First-principles data

r²SCAN gives MoRu3Al2 in No. 123 (on the lattice of MoRu3Si2) a calculated band gap of 0.0 eV.
LDA gives GeTiO4 in Cmmm a calculated band gap of 1.1 eV.
LDA predicts that YSc4InN6 in No. 6 has a calculated band gap of 0.4 eV.
HSE03 predicts that V2PdSi2 in Immm (on the lattice of Ti2PdSi2) has a calculated band gap of 0.0 eV.
HSE06 predicts that BeZn5S4Te2 in No. 156 has a calculated band gap of 1.3 eV.
vdW-DF2 gives Na3Ag2AuC6 in No. 12 a calculated band gap of 1.5 eV.
WC gives CsCdAs in No. 129 (remark: doubtful: the gap is so narrow that the bands may be crossed or inverted) a calculated band gap of 0.1 eV.
r²SCAN gives YAlSi in No. 109 a calculated band gap of 0.0 eV.
MS1 gives Y2Fe4Si3Ge in No. 38 (+1.2% biaxial strain in the (001) plane) a calculated band gap of 0.0 eV.
LDA gives CuCdAs in No. 186 (on the lattice of CuZnAs) a calculated band gap of 0.0 eV.
r²SCAN predicts that AgCuZnAl in No. 99 has a calculated band gap of 0.0 eV.
HSE06 predicts that Cu2InGaSe2Te2 in No. 5 (+1.5% biaxial strain in the (001) plane) has a calculated band gap of 0.9 eV.
r²SCAN50 gives In5NP2As2 in No. 160 (-2.4% biaxial strain in the (0001) plane, other dimensions held) a calculated band gap of 1.4 eV.
revPBE0 gives Cs2RuZnC6N6 in No. 225 a calculated band gap of 6.7 eV.
HSE06 gives wolframite-type scandium niobate in No. 13 (+3% biaxial strain in the (001) plane) a calculated band gap of 5.1 eV. As measured, unstrained ScNbO4 (monoclinic wolframite-type, P2/c) has a band gap of 4.8 eV (powder, UV-vis diffuse reflectance).
HSE12s predicts that Mg4GeSe3S2 in No. 8 has a calculated band gap of 1.5 eV.